rhombohedral BaUP2 in R-3m, no. 166 by r²SCAN (remark: the magnetic order is undecided) -> magnetic moment per atom 0.50 μ_B/atom
tetragonal Sr4AcAsSe4 in P4/nmm, no. 129, (001)-oriented surface by r²SCAN+rVV10 -> VBM depth below vacuum 3.52 eV
monoclinic Hf31RuO64 in Cm, no. 8 by r²SCAN -> mean atomic volume 11.1 A^3/atom
CuTh2N3 in Immm by r²SCAN -> magnetic moment per atom 0.00 μ_B/atom
CuVO3 in R3c by r²SCAN+U -> mean atomic volume 10.0 A^3/atom
Cd3Zn7Al4Se15 in Cm by r²SCAN -> mean atomic volume 24.7 A^3/atom
cubic ordered In1.5Al0.5O3 in Ia-3, no. 206 by r²SCAN -> modulus of elasticity in shear 79 GPa, Young's modulus of elasticity 208 GPa
RbCu(OH)4 in C2/m, scheme: MBD-FI, parts: layers by HSE06 without dispersion (on r²SCAN+rVV10's structures) -> HSE06 interlayer binding energy without van der Waals correction 22.6 meV/Å^2
tetragonal CuMgBeInTe4 in I-4, no. 82 by r²SCAN+rVV10 -> B0 50 GPa
monoclinic HfO2 in P21/c by a search for hops corrected in HSE06 (with a learned potential, which alone relaxed some or all structures) -> copper interstitial migration energy along the most favorable pathway (HSE06) 1.86 eV
orthorhombic CdSi2As3I in Ama2, no. 40, (010)-oriented surface by r²SCAN+rVV10 -> surface energy σ 0.22 J/m²
monoclinic KTmZrSe4 in P2/c, no. 13 by a fit to the RPA's screening (on r²SCAN's bands) -> range-separation parameter 1.16 Å⁻¹
AcAg16Ga8Al7Se32 in P-4 by HSEsol -> calculated Eg 1.73 eV
monoclinic ReGe2 in C2/m, no. 12 by r²SCAN -> magnetic moment per atom 0.00 μ_B/atom
monoclinic Na6LiAl3Ge2O12 in P2/m, no. 10 by r²SCAN -> calculated Eg 4.36 eV
I-copper tungsten sulfide by HSE06 -> calculated lowest direct bandgap 2.80 eV, calculated Eg^SOC 2.45 eV; vs experimental value: band gap = 2.1 eV (powder, diffuse reflectance)
trigonal Hf4Ti3In2PbB6N2 in P3m1, no. 156 by r²SCAN -> modulus of elasticity in shear 99 GPa, Young's modulus of elasticity 233 GPa
tetragonal V6TcRu in I4/mmm, no. 139, (114)-oriented surface by r²SCAN -> surface energy σ 3.06 J/m²
tetragonal ordered BeGe0.5Si0.5P2 in I-42m, no. 121, (102)-oriented surface by r²SCAN+rVV10 -> surface energy σ 1.32 J/m²
trigonal CsZr3Se6 in P-31m, no. 162 by r²SCAN -> enthalpy of formation -1.66 eV per atom
monoclinic ordered GeSe0.75S0.25 in Pm, no. 6, H_i defect by r²SCAN+rVV10, against HSE06's band edges -> donor CTL below the CB minimum 0.52 eV, acceptor level above the VBM 0.96 eV, ionisation energy of the defect's deepest level with respect to the closer band edge 0.52 eV, formation energy of H_i⁺ at the VBM 0.60 eV
cubic Na2Pd6Si in Fm-3m, no. 225 by r²SCAN -> magnetic moment per atom 0.00 μ_B/atom
tetragonal Ba2Sr2Cu2MgScO5TeSeF in P4/nmm, no. 129 by HSE06+D3 -> calculated lowest direct bandgap 2.47 eV, theoretical density 5.98 g/cm3
tetragonal Ba2AcAlO5 in I4/mcm, no. 140, (101)-oriented surface by r²SCAN (remark: perhaps lowered by a distortion) -> surface energy σ 0.90 J/m²
Sc2WAl3 in R-3m, (11-23) surface by r²SCAN -> workfunction 3.99 eV
monoclinic In3O2(OH)4F in P21/m, no. 11, (001)-oriented surface by HSE06, as a correction to r²SCAN+rVV10 -> IP_HSE06 9.32 eV, E_vac − E_CBM (HSE06, most stable face) 5.21 eV
monoclinic Na2Ti3O7 (disodium trititanate) in P21/m, no. 11 by r²SCAN -> theoretical density 3.46 g/cm3, energy above the convex hull of competing phases 8 meV/atom, E_coh 6.03 eV per atom; vs experimental value: density = 3.507 g/cm³
NaTcO3 in P21/m, (011) surface by r²SCAN -> surface energy σ 0.77 J/m²
tetragonal Cs8PdI6 in P4/mmm, no. 123, V_I⁰ defect, iodine-rich environment by r²SCAN+rVV10 -> defect formation enthalpy ΔHf 3.41 eV
KSr4Al3(BO3)6 in R-3 by r²SCAN -> theoretical density 3.85 g/cm3, energy above the convex hull of competing phases 84 meV/atom, E_coh 6.27 eV per atom
Cu5InSi2Se8 in P1, (010) surface by r²SCAN -> surface energy σ 0.39 J/m²
tetragonal PtTe in P4/nmm, no. 129 by r²SCAN+rVV10 -> enthalpy of formation -0.13 eV per atom